DFT results

At the GW (G0W0 from PBEsol) level, wurtzite indium(III) phosphide (uniaxial strain ∥ [1-100]: +1.6%, transverse dimensions constant) shows a calculated Eg^dir of 1.079 eV. In experiments on InP (P63mc), the band gap is 1.42 eV (nanostructure, 300 K, photoluminescence).

At the PET-OMAD-S+D3(BJ) (machine-learned potential) level, trigonal ordered In0.25Ga0.75Te in P3m1, trigonal ((0001)-plane biaxial strain: -1.6%) shows an average volume per atom of 28.3 Å3/atom.

According to PBE, CdZnSSe in P3m1 (on the lattice of MgZnSSe) has a harmonic mean of the directional hole effective masses of 0.345 m0.

At the r²SCAN level, orthorhombic TaW in Cmme, orthorhombic ((100)-plane biaxial strain: -1%) shows a longest Ta–neighbour distance in the first coordination sphere of 3.274 Å and a strain perpendicular to the (100) plane of 0.962 %.

According to PET-MAD-S 1.6 (machine-learned potential), rhombohedral InAlNSb in R3m, rhombohedral (remark: without LO-TO splitting) has a maximum zone-center phonon frequency (no LO-TO splitting) of 683 cm^-1.

At the r²SCAN level, an atomically thin sheet of Sn3Se4S2 (+1% in-plane uniaxial strain perpendicular to the shortest lattice vector) shows a harmonic mean of the directional hole effective masses of 0.450 m0, a strain energy of 0.810 meV/atom and a σ2D (uniaxial, tensile positive) of 0.646 N/m.

According to PBE, orthorhombic ZrTi2Si2Ge in Cmmm, orthorhombic (under 15 GPa pressure) has an a of 3.664 Å, a cell parameter along the b axis of 4.270 Å, a length of lattice vector c of 11.25 Å, a mass density of 5.958 g/cm³ and a mean distance to the closest neighbouring atom of 2.580 Å.

According to PBEsol, TaCrC2 in R-3m has a mass density of 10.94 g/cm³, a mean distance to the closest neighbouring atom of 2.114 Å, an a of 3.073 Å, a length of lattice vector c of 14.31 Å and an average of the 6 shortest interatomic distances from the Cr site of 2.090 Å.

According to PBEsol, cubic palladium silicide in Fm-3m, cubic has a mass density of 8.837 g/cm³, a mean distance to the closest neighbouring atom of 2.450 Å, an a of 5.658 Å and an average of the 10 shortest interatomic distances from the Pd site of 2.677 Å. As measured, Pd2Si (Fe2P type, P-62m) has a density of 9.589 g/cm³ (X-ray density).

At the PET-OMat-S (machine-learned potential) level, an atomically thin sheet of molybdenum ditelluride shows a mean 2D Young's modulus of 73.64 N/m.

At the r²SCAN level, tetragonal AgMnRhF6 in P42nm, tetragonal shows a largest atomic spin magnetic moment of 4.600 μ_B.

At the PBEsol level, tetragonal ordered TiGaSn0.5Ge0.5 in P4mm, tetragonal (-0.5% [110] uniaxial strain) shows an avg. transverse strain εT of 0.081 %.

At the PBE0@PBE level, monoclinic ordered Mg0.5Cd0.5ZnSiO4 in C2, monoclinic ((010)-plane biaxial strain: -0.5%) shows a calculated bandgap of 5.16 eV.

According to PBE, rhombohedral LiAgCl2 in R-3m, rhombohedral has an average volume per atom of 19.8 Å3/atom.

According to PBE, monoclinic PtNi3 in P2/m, monoclinic (under 12 GPa pressure) has a magnetization M of 0.49 μB/atom. In experiments on Ni0.75Pt0.25 (alloy) at ambient pressure, the saturation moment per atom is 0.44 μB.

According to PBEsol, monoclinic LaYLu2O6 in Pm, monoclinic (+2% [100] uniaxial strain) has an electron effective mass of 0.57 m0.

According to PBE, trigonal ZrTiMoN3 in P3m1, trigonal has a DOS within ~0.2 eV of EF of 0.489 states/eV per atom.

At the LDA level, α-titanium nitride bromide ((001)-plane biaxial strain: -1.5%) shows an average volume per atom of 16.7 Å3/atom. In experiments on unstrained TiNBr (Pmmn), the volume is 18.26 Å³/atom (diffraction).

According to PBEsol, LiF in Fm-3m has an enthalpy of formation of -2.96 eV per atom. When it is measured, the formation enthalpy is -616 kJ/mol (298 K).

According to PBE, SrBaRu2O6 in Fm-3m (-3% biaxial strain in the (001) plane) (remark: doubtful) has a magnetization M of 0.25 μB/atom.

According to PBE, rhombohedral ordered Hf0.5Zr0.5NiSn in R3m, rhombohedral ((11-20)-plane biaxial strain: +3%) has a length of lattice vector c of 21.88 Å, a mass density of 8.652 g/cm³, a mean distance to the closest neighbouring atom of 2.654 Å, a shortest Sn–X distance (X in the first shell) of 2.660 Å, a longest Sn–neighbour distance in the first coordination sphere of 2.747 Å and a strain perpendicular to the (11-20) plane of -2.024 %.

At the PBE+D3(BJ) level, hexagonal W3ReS8 in P-6m2, hexagonal shows an enthalpy of formation of -0.82 eV per atom.

At the PBEsol+D3(BJ) level, Se in P3121 (+1.5% uniaxial strain along [0001]) shows a calculated bandgap of 0.00 eV. In experiments on unstrained Se (P3121), the band gap is 1.74 eV.

According to LDA, Sc3AlN4 in C2/m (remark: doubtful: the gap is so narrow that the bands may be inverted) has a harmonic mean of the directional hole effective masses of 0.397 m0.